Calculated properties

According to PET-OMat-S+D3(BJ) (machine-learned potential), Hf2ZrS6 (C2/m, monoclinic) has a volume of 21.6 Å³ per atom. At the DFT-LDA level, TiNbN2 (P4/mmm, tetragonal) shows a volume of 9.8 Å³ per atom. At the PET-OMat-S (machine-learned potential) level, Al3BiAsSb (P3m1, trigonal) shows a volume of 28.9 Å³ per atom. According to DFT (PBEsol), LaLu5ScAlO12 (Cm) has a volume of 13.0 Å³ per atom. At the DFT (PBE) level, Nb4Ag3Al6Si3 (Pmm2, orthorhombic) shows a volume of 16.3 Å³ per atom. Measurements on PdTe2 (P-3m1) find a volume of 23.90 Å³/atom (113 K, diffraction). At the SevenNet-0 (machine-learned potential) level, 1T-palladium ditelluride shows a volume of 25.6 Å³ per atom. At the DFT (PBEsol) level, spinel MgGa2O4 (Fd-3m) shows a volume of 10.5 Å³ per atom. Experimentally, AgTaO3 (R3c) has a volume of 12.10 Å³/atom (diffraction). At the DFT (PBE) level, AgTaO3 (R-3c) shows a volume of 12.4 Å³ per atom. According to DFT (PBEsol), Ti2HfCN2 (Imm2) has a volume of 10.3 Å³ per atom. According to DFT (PBEsol), luzonite AlGa3As4 has a volume of 23.0 Å³ per atom. When InP (F-43m) is measured, the volume is 25.27 Å³/atom (diffraction). According to PET-OMAD-S (machine-learned potential), wurtzite indium phosphide has a volume of 25.4 Å³ per atom. At the MACE-MPA-0+D3(BJ) (machine-learned potential) level, HfTiS4 (P2/m, monoclinic) shows a volume of 20.2 Å³ per atom.